{"formula": "triclinic K₂Cd(O₂)(SeO₄)₂", "sg": "P1̄", "xc": "r2SCAN meta-GGA", "formation energy [eV per atom]": -1.11}
{"formula": "TlBaZnBr5", "sg": "C2/c", "xc": "r2SCAN+rVV10", "formation energy [eV per atom]": -1.49}
{"formula": "trigonal AgNi₂S₃ (silver nickel sulfide)", "sg": "P3̄m1", "xc": "r2SCAN meta-GGA", "formation energy [eV per atom]": -0.37}
{"formula": "orthorhombic RbNaNiP₂ (rubidium sodium nickel phosphide)", "sg": "Cmcm", "xc": "r2SCAN meta-GGA", "formation energy [eV per atom]": -0.57}
{"formula": "monoclinic Sr₆As₂NS", "sg": "P2₁/c", "xc": "r2SCAN+rVV10", "formation energy [eV per atom]": -1.33}
{"formula": "monoclinic AgGeF₆", "sg": "C2/m", "xc": "r2SCAN+rVV10", "formation energy [eV per atom]": -2.15}
{"formula": "CaCu2V2O8", "sg": "P21/c", "xc": "r2SCAN meta-GGA", "formation energy [eV per atom]": -2.18}
{"formula": "monoclinic AlMoBr₇ (aluminum molybdenum bromide)", "sg": "Pc", "xc": "r2SCAN+U+rVV10", "formation energy [eV per atom]": -0.84}
{"formula": "orthorhombic MgCu₂P₄ (magnesium copper phosphide)", "sg": "Fddd", "xc": "r2SCAN meta-GGA", "formation energy [eV per atom]": -0.25}
{"formula": "rhombohedral Ti₄C (titanium carbide)", "sg": "R3̄m", "xc": "r2SCAN meta-GGA", "formation energy [eV per atom]": -0.37}
{"formula": "monoclinic NaTl₂YBr₆ (sodium thallium yttrium bromide)", "sg": "P2₁/c", "xc": "r2SCAN+rVV10", "formation energy [eV per atom]": -1.61}
{"formula": "orthorhombic Sr₃Zn₄Si₄ (strontium zinc silicide)", "sg": "Immm", "xc": "r2SCAN meta-GGA", "formation energy [eV per atom]": -0.44}
{"formula": "orthorhombic K₃Hg(NO₂)₄(NO₃)", "sg": "Pnma", "xc": "r2SCAN meta-GGA", "formation energy [eV per atom]": -0.76}
{"formula": "ScPdGa3", "sg": "Pm-3m", "xc": "r2SCAN meta-GGA", "formation energy [eV per atom]": -0.63}
{"formula": "tetragonal Pt₂SbS₄", "sg": "I4₁/a", "xc": "r2SCAN meta-GGA", "formation energy [eV per atom]": -0.38}
{"formula": "tetragonal KBrF₄", "sg": "I4/mcm", "lab value": "formation enthalpy -1.671 eV/atom (quoted from Shagalov's 2010 dissertation)", "xc": "r2SCAN meta-GGA", "formation energy [eV per atom]": -1.74}
{"formula": "monoclinic Ba-Zn-Ga compound Ba₃Zn₃Ga", "sg": "C2/m", "xc": "r2SCAN meta-GGA", "formation energy [eV per atom]": -0.25}
{"formula": "orthorhombic TaPdP₂ (tantalum palladium phosphide)", "sg": "Pnma", "xc": "r2SCAN meta-GGA", "formation energy [eV per atom]": -0.71}
{"formula": "monoclinic Na₂Mn₂GeS₆", "sg": "C2/m", "xc": "r2SCAN meta-GGA", "formation energy [eV per atom]": -0.91}
{"formula": "monoclinic C₁₄S₄F₈", "sg": "P2₁/c", "xc": "r2SCAN+rVV10", "formation energy [eV per atom]": -0.44}
{"formula": "orthorhombic V₁₂Ga₃As (vanadium gallium arsenide)", "sg": "Pmmm", "xc": "r2SCAN meta-GGA", "formation energy [eV per atom]": -0.30}
{"formula": "cubic Ca-Ag-In compound CaAg₂In", "sg": "Fm3̄m", "xc": "r2SCAN meta-GGA", "formation energy [eV per atom]": -0.32}
{"formula": "hexagonal RaSi₄O₉", "sg": "P6̄c2", "xc": "r2SCAN meta-GGA", "formation energy [eV per atom]": -3.08}
{"formula": "orthorhombic V-Zn compound VZn₅", "sg": "Cmmm", "xc": "r2SCAN meta-GGA", "formation energy [eV per atom]": -0.05}